First-principles data

With rVV10, we obtain for C7H7IN2O (P-1, triclinic) a calculated electronic band gap of 1.80 eV.
With DFT-r2SCAN, we obtain for TiTaIrNi5 (Pmm2, orthorhombic) an a-axis length of 3.649 Å, a b lattice parameter of 3.712 Å, a c lattice constant of 7.242 Å, a D_calc of 12.10 g/cc, an average nearest-neighbor distance ⟨d_NN⟩ of 2.551 Å and a shortest Ir nearest-neighbour distance of 2.568 Å.
Calculations on Y2Ni2Ga3 (C2/m, monoclinic) with DFT-r2SCAN yield a shortest Ni nearest-neighbour distance of 2.441 Å and a largest Ni–ligand distance in the first coordination shell of 2.991 Å.
With vdW-DF-C09, we obtain for Y2Ni6AlTl3 (C2/m, monoclinic) (biaxially strained by +3% in the (100) plane) an electronic density of states near the Fermi level (within about 0.4 eV) of 0.879 states/eV per atom.
Calculations on Cd5Pb3S7Te (Cm) with DFT-r2SCAN yield a calculated electronic band gap of 2.03 eV.
In experiments on unstrained Bi2O2Se (I4/mmm), the volume is 18.49 Å³/atom (diffraction). Calculations on Bi2O2Se (I4/mmm, tetragonal) (+1.5% axial strain in the [100] direction) with DFT-HSE06 yield a cell volume per atom of 18.5 Å³ per atom.
With PET-OMat-S (machine-learned potential), we obtain for Au2GeTe3 (Imm2) a lowest zone-centre optic mode frequency (negative when imaginary) of 21.66 cm⁻¹.
With DFT (LDA), we obtain for Au2GaSe3 (Cc) (on the lattice of Au2GaTe3) an electronic density of states near the Fermi level (within about 0.4 eV) of 0.497 states/eV per atom.